First-principles data

Task: estimate the r²SCAN result for Mg$_{3}$Mn$_{3}$Se$_{4}$Te$_{2}$ (#156) (remark: not the ground state).
Answer: computed band-gap energy 0.80 eV

Q: What does r²SCAN+SOC give for Ti4SnPN2 (P-6m2)?
A: The volume is 13.2 A^3/atom.

Task: estimate the LDA result for BaSrRh2Co2As4 (C222, no. 21).
Answer: volume 18.8 A^3/atom

Q: What does PET-OMAD-S (machine-learned potential) give for ScGa$_{2}$N$_{3}$ (#44)?
A: The softest optical mode frequency at q = 0 (negative if unstable) is 162.4 cm⁻¹.

Q: What does PBEsol give for Pt$_{2}$Al$_{3}$ (#166) (remark: without LO-TO splitting)?
A: The maximum zone-center phonon frequency (no LO-TO splitting) is 368 cm⁻¹.

Q: What does r²SCAN give for InAl$_{3}$P$_{2}$As$_{2}$ (#160) (at p = 6 GPa)?
A: The computed minimum direct energy gap is 2.466 eV.

Task: estimate the vdW-DF3-opt1 result for LaCd$_{5}$ (#191).
Answer: density of states within about 0.2 eV of the Fermi energy 0.449 states/eV per atom

Q: What does HSE06 give for Ge$_{7}$Si (#8) ([100], [010] shear strain component = +2.25%)?
A: The computed minimum direct energy gap is 0.813 eV, the strain-induced change in total energy is 1.714 meV/atom and the shear stress component is 1.080 GPa.

Q: What does r²SCAN0+SOC give for Cd$_{4}$MgS$_{4}$Se (#160)?
A: The computed band-gap energy is 2.68 eV.

Q: What does r²SCAN give for Ti3Ru3BP2 (P-62m)?
A: The density is 7.429 g/cm^3, the mean nearest-neighbor separation is 2.391 angstrom, the lattice constant a is 6.276 angstrom, the c-axis length is 3.405 angstrom and the average of the 11 shortest interatomic distances from the Ti site is 2.682 angstrom.

Q: What does r²SCAN give for MnPt$_{5}$ (#65) (remark: without LO-TO splitting)?
A: The maximum zone-center phonon frequency (no LO-TO splitting) is 216 cm⁻¹.

As measured, BeTe (zincblende, F-43m) has a band gap of 2.7 eV.
Task: estimate the B3PW91 result for BeTe (#164).
Answer: computed band-gap energy 3.04 eV

Q: What does optB88-vdW give for CdMn$_{2}$NAs (#63)?
A: The density of states within about 0.2 eV of the Fermi energy is 0.520 states/eV per atom and the maximum site-projected spin moment is 1.837 μB.

Q: What does r²SCAN+rVV10 give for LiTlTiF6 (P312) (remark: doubtful)?
A: The electron effective mass is 9.30 m_e.

Task: estimate the r²SCAN result for BeCdZn$_{2}$Se$_{4}$ (#25).
Answer: density 5.209 g/cm^3, mean nearest-neighbor separation 2.413 angstrom, lattice constant a 3.961 angstrom, lattice constant b 3.962 angstrom, c-axis length 11.54 angstrom and average of the 4 shortest interatomic distances from the Be site 2.305 angstrom

Task: estimate the PET-MAD-S 1.6 (machine-learned potential) result for BeSO$_{4}$ (#82) (at p = 1.5 GPa).
Answer: lattice thermal conductivity (κ$_{xx}$ + κ$_{yy}$ + κ$_{zz}$)/3 at 300 K 19.23 W/(m·K), κ$_{L}$ perpendicular to c at 300 K 19.79 W/(m·K), c-axis component of the lattice thermal conductivity tensor at 300 K 18.10 W/(m·K) and direction-averaged lattice contribution to the thermal conductivity at 300 K with every element isotopically pure 19.28 W/(m·K)